First-principles data

Compound; Symmetry; Case; Method; Remark; Cell volume per atom [Å³ per atom]; experiment
rhombohedral Sn2Te3; R-3m; (0001) plane strained biaxially by +3.6%; r2SCAN+rVV10; -; 32; -
hexagonal YCsO2; P6_3/mmc; at 10 gigapascals; DFT-LDA; -; 16; -
monoclinic CoGe; C2/m; -; r2SCAN+rVV10; -; 13; -
orthorhombic CoMoGe; Pnma; at 6 gigapascals; DFT (r2SCAN); -; 13; -
rhombohedral SnIn3Ag8; R3m; uniaxial strain ε = +3% along [0001]; PET-OMat-S (machine-learned potential); -; 21; -
orthorhombic Au5Cr3; Cmmm; -; DFT (PBEsol); not the ground state; 16; -
tetragonal OsBa2P2; I4/mmm; -; PET-OMat-S (machine-learned potential); -; 32; -
trigonal BiMgRbCl6; P312; at 3 gigapascals; DFT (PBEsol); -; 27; -
monoclinic Ti3ZrS8; C2/m; -; HSE06+D3; -; 21; -
cubic Tl3Lu; Pm-3m; -; SevenNet-l3i5 (machine-learned potential); -; 27; volume 25.18 Å³/atom (diffraction)
tetragonal Zr4Sr3BaO12; P-42m; -; DFT (r2SCAN); -; 14; -
cubic InSrPbSbO6; F-43m; -; DFT (r2SCAN); -; 14; -
W2IrRh3Al2; Cmcm; -; DFT (PBEsol); -; 14; -
rhombohedral Bi4Se3Te3; R3m; uniaxial strain ε = +0.8% along [11-20]; HSE06+D3; -; 32; -
alpha-Zn3P2; -; -; hybrid DFT (HSE06); -; 19; volume 18.59 Å³/atom (diffraction)
orthorhombic Ni2CoMn; Pmmm; (001) plane strained biaxially by +0.75%; MACE-MPA-0 (machine-learned potential); -; 12; -
HfTaNbWC4; Cm; -1.5% uniaxial strain along [001]; hybrid DFT (HSE06); -; 11; -
orthorhombic PbAg6Mg5; Immm; -; DFT (PBEsol); -; 19; -
La2Zr2O7; P21; -; SevenNet-0 (machine-learned potential); -; 15; La2Zr2O7 (Fd-3m): volume 14.35 Å³/atom (diffraction)
cubic BiBaK; F-43m; -; LAK; -; 51; -
Pb6CdTe7; I4/mmm; -; DFT (r2SCAN); -; 34; -
monoclinic Y2Ge3Si2; C2/m; -; DFT (r2SCAN); -; 20; -
AgPS; Pnma; at 1.5 GPa; DFT (r2SCAN); -; 20; -
NaYCo4O8; F-43m; -1% biaxial strain in the (001) plane; PET-OMat-S (machine-learned potential); -; 11; -